Computed values

Q: What does r2SCAN give for orthorhombic platinum monogermanide (001)?
A: The work function is 4.8 eV.

Q: What does r2SCAN+rVV10 give for hexagonal ordered Cs<sub>0.5</sub>K<sub>0.5</sub>Te (P-62m)?
A: The total magnetic moment per atom is 0.0 μ_B/atom.

Q: What does HSE06 give for orthorhombic barium tetratitanate (Pmmn)?
A: The calculated bandgap energy is 4.4 eV.
Experiment gives it a band gap of 3.7 eV.

Task: estimate the HSE06 result for orthorhombic lithium orthogermanate (Cmcm).
Answer: calculated bandgap energy 6.2 eV

Q: What does HSE06 give for orthorhombic BaRbPS<sub>4</sub> (Pnma)?
A: The calculated bandgap energy is 3.5 eV.

Q: What does r2SCANh give for Cu2BeGeS4 (I-42m)?
A: The calculated minimum direct band gap is 1.54 eV, the calculated electronic band gap E<sub>g</sub> with SOC included is 1.43 eV, the mass per unit volume is 4.08 g/cm³ and the formation energy ΔE<sub>cp</sub> relative to the most competing phases is 17 meV atom⁻¹.

Q: What does r2SCAN give for orthorhombic Ca<sub>5</sub>SiO<sub>12</sub>P<sub>2</sub> (P2<sub>1</sub>2<sub>1</sub>2<sub>1</sub>)?
A: The cell volume per atom is 13 Å³/atom.

Task: estimate the r2SCAN+rVV10 result for the (101) surface of Hf4ON (P2/m).
Answer: γ<sub>surf</sub> 2.4 J m⁻²

Task: estimate the r2SCAN+rVV10 result for rhombohedral Ni<sub>3</sub>Mg<sub>2</sub>P (20-25) (R-3m) (NM calculation).
Answer: work function 4.0 eV

Task: estimate the HSE06 result for MgCd3Se4 (P-43m).
Answer: total magnetic moment per atom 0.0 μ_B/atom

Task: estimate the r2SCAN result for monoclinic Hf<sub>5</sub>YN<sub>6</sub> (C2/m).
Answer: shear modulus 166 GPa and Young's modulus of elasticity 410 GPa

Q: What does r2SCAN+U+rVV10 give for Ni3O4 (Cmmm)?
A: The mass per unit volume is 5.81 g/cm³ and the formation energy ΔE<sub>cp</sub> relative to the most competing phases is 18 meV atom⁻¹.

Q: What does r2SCAN give for tetragonal ZnZr<sub>2</sub> (116) (I4/mmm)?
A: The γ<sub>surf</sub> is 1.8 J m⁻².

Q: What does r2SCAN give for orthorhombic Zn<sub>2</sub>BaO<sub>3</sub> (Immm)?
A: The total magnetic moment per atom is 0.0 μ_B/atom.

Q: What does r2SCAN0 give for Y16Al15MoO48 (P-1) (remark: the magnetic order is undecided)?
A: The maximum local magnetic moment is 1.57 μ_B and the magnetic polarization J is 0.04 T.

Q: What does HSE06 give for HoNbO4 (C2/c) (remark: 4f levels left out)?
A: The calculated minimum direct band gap is 5.38 eV and the calculated electronic band gap E<sub>g</sub> with SOC included is 5.23 eV.
As measured, HoNbO4 (C2/c) has a band gap of 4.93 eV (monoclinic fergusonite, powder, UV-vis diffuse reflectance) and a band gap of 4.9 eV (monoclinic fergusonite, powder, 300 K, diffuse reflectance).